First-principles data

We ran r²SCAN+rVV10 on KGd2CuS4 (space group Cmcm) and found that its largest atom-resolved magnetic moment is 6.95 Bohr magnetons, its saturation magnetic polarisation J_s is 0.00 T and its min(E_non-FM) − E_FM is -4 meV per magnetic atom.

When MgNiCo3O8 (space group R3m) is calculated with r²SCAN+U, the largest atom-resolved magnetic moment is 1.50 Bohr magnetons, the saturation magnetic polarisation J_s is 0.09 T and the min(E_non-FM) − E_FM is -78 meV per magnetic atom.

We ran DFT (PBE) on CeFeAu6 (space group Fm-3m) and found that its largest atom-resolved magnetic moment is 3.21 Bohr magnetons, its saturation magnetic polarisation J_s is 0.00 T and its modulus of the electron spin polarization P(E_F) is 0.0 %.

We ran r²SCAN+U on Rh2O3(II)-type ferric oxide and found that its largest atom-resolved magnetic moment is 3.90 Bohr magnetons, its saturation magnetic polarisation J_s is 0.00 T and its min(E_non-FM) − E_FM is -215 meV per magnetic atom. Experimentally, Fe2O3 (hematite, R-3c) has an ordered moment of 4.9 μB (for Fe, bulk). Experimentally, Fe2O3 (maghemite (γ), inverse spinel, Fd-3m) has a saturation magnetisation of 0.522 T.

When semi-Heusler copper manganese antimonide is calculated with DFT (r2SCAN), the largest atom-resolved magnetic moment is 4.20 Bohr magnetons, the saturation magnetic polarisation J_s is 0.00 T, the modulus of the electron spin polarization P(E_F) is 0.0 % and the min(E_non-FM) − E_FM is -47 meV per magnetic atom. In experiments on MnCuSb (F-43m), the ordered moment is 3.9 μB (cubic half-Heusler, for Mn).

We ran r²SCAN+U on Pb2FeReO6 (space group I4/mmm) and found that its largest atom-resolved magnetic moment is 3.52 Bohr magnetons, its saturation magnetic polarisation J_s is 0.27 T, its modulus of the electron spin polarization P(E_F) is 100 % and its min(E_non-FM) − E_FM is 32 meV per magnetic atom.

When MnC2O5 (space group Fdd2) is calculated with DFT (PBE), the largest atom-resolved magnetic moment is 3.97 Bohr magnetons, the saturation magnetic polarisation J_s is 0.00 T and the min(E_non-FM) − E_FM is -10 meV per magnetic atom.

We ran DFT (r2SCAN) on Gd3InC (space group Pm-3m) and found that its largest atom-resolved magnetic moment is 7.00 Bohr magnetons, its saturation magnetic polarisation J_s is 0.00 T, its modulus of the electron spin polarization P(E_F) is 0.0 % and its min(E_non-FM) − E_FM is -15 meV per magnetic atom.

When Ni2O(OH)3 (space group Cm) is calculated with r²SCAN+rVV10 (remark: the magnetic order is undecided), the largest atom-resolved magnetic moment is 1.37 Bohr magnetons, the saturation magnetic polarisation J_s is 0.00 T, the modulus of the electron spin polarization P(E_F) is 0.0 % and the min(E_non-FM) − E_FM is -1 meV per magnetic atom.

When nickel phosphorus triselenide (NiPSe3) (space group R-3) is calculated with r²SCAN+rVV10, the largest atom-resolved magnetic moment is 1.33 Bohr magnetons, the saturation magnetic polarisation J_s is 0.00 T and the min(E_non-FM) − E_FM is -47 meV per magnetic atom.

We ran DFT (PBE) on Ag2CuMnO4 (space group P2/m) and found that its largest atom-resolved magnetic moment is 2.39 Bohr magnetons, its saturation magnetic polarisation J_s is 0.00 T and its min(E_non-FM) − E_FM is -1 meV per magnetic atom.

When Na3Mn2S4 (space group C2/c) is calculated with DFT (r2SCAN), the largest atom-resolved magnetic moment is 3.78 Bohr magnetons, the saturation magnetic polarisation J_s is 0.00 T, the modulus of the electron spin polarization P(E_F) is 0.0 % and the min(E_non-FM) − E_FM is -110 meV per magnetic atom.

We ran DFT (r2SCAN) on Rb2Pd3F12 (space group P-4) and found that its largest atom-resolved magnetic moment is 1.30 Bohr magnetons, its saturation magnetic polarisation J_s is 0.00 T, its modulus of the electron spin polarization P(E_F) is 0.0 % and its min(E_non-FM) − E_FM is -20 meV per magnetic atom.

We ran DFT (r2SCAN) on CuWO3F2 (space group P2_1/m) and found that its largest atom-resolved magnetic moment is 0.74 Bohr magnetons, its saturation magnetic polarisation J_s is 0.00 T and its min(E_non-FM) − E_FM is -1 meV per magnetic atom.

When Cs3FeS3 (space group P-62m) is calculated with DFT (r2SCAN), the largest atom-resolved magnetic moment is 3.52 Bohr magnetons, the saturation magnetic polarisation J_s is 0.00 T and the min(E_non-FM) − E_FM is -6 meV per magnetic atom.

We ran DFT (r2SCAN) on Ca2Co3Ge5 (space group C2/c) and found that its largest atom-resolved magnetic moment is 1.03 Bohr magnetons, its saturation magnetic polarisation J_s is 0.00 T, its modulus of the electron spin polarization P(E_F) is 0.0 % and its min(E_non-FM) − E_FM is -1 meV per magnetic atom.

When ScMnNi4 (space group Cmmm) is calculated with DFT (r2SCAN), the largest atom-resolved magnetic moment is 3.42 Bohr magnetons, the saturation magnetic polarisation J_s is 0.71 T, the modulus of the electron spin polarization P(E_F) is 33 % and the min(E_non-FM) − E_FM is 42 meV per magnetic atom.

When Eu2O2Se (space group P-3m1) is calculated with DFT (r2SCAN), the largest atom-resolved magnetic moment is 6.07 Bohr magnetons, the saturation magnetic polarisation J_s is 1.50 T, the modulus of the electron spin polarization P(E_F) is 96 % and the min(E_non-FM) − E_FM is 11 meV per magnetic atom.

When ZnFe2TcO6 (space group R-3) is calculated with DFT (r2SCAN), the largest atom-resolved magnetic moment is 3.81 Bohr magnetons and the saturation magnetic polarisation J_s is 0.00 T.

We ran r²SCAN+rVV10 on PbMn2O3(CO3) (space group P1) and found that its largest atom-resolved magnetic moment is 4.17 Bohr magnetons, its saturation magnetic polarisation J_s is 0.10 T and its min(E_non-FM) − E_FM is -32 meV per magnetic atom.

We ran DFT (r2SCAN) on MnNiIn (space group P6_3/mmc) and found that its largest atom-resolved magnetic moment is 3.95 Bohr magnetons, its saturation magnetic polarisation J_s is 1.05 T, its modulus of the electron spin polarization P(E_F) is 11 % and its min(E_non-FM) − E_FM is 78 meV per magnetic atom.

When Cd3MnSe4 (space group Pmn2_1) is calculated with DFT (r2SCAN), the largest atom-resolved magnetic moment is 4.31 Bohr magnetons, the saturation magnetic polarisation J_s is 0.00 T and the min(E_non-FM) − E_FM is -3 meV per magnetic atom.

When cobalt disulfide (CoS2) (space group Pnnm) is calculated with DFT (r2SCAN), the largest atom-resolved magnetic moment is 1.06 Bohr magnetons, the saturation magnetic polarisation J_s is 0.27 T, the modulus of the electron spin polarization P(E_F) is 100 % and the min(E_non-FM) − E_FM is 41 meV per magnetic atom. When CoS2 (Pa-3) is measured, the saturation moment per atom is 0.28 μB (bulk, printed per Co atom). When CoS2 (phase not stated) is measured, the ordered moment is 0.92 μB (single crystal, for Co, 1.8 K, polarized neutron scattering).

We ran DFT (r2SCAN) on AuIrF6 (space group P-1) and found that its largest atom-resolved magnetic moment is 0.60 Bohr magnetons, its saturation magnetic polarisation J_s is 0.20 T and its min(E_non-FM) − E_FM is 3 meV per magnetic atom.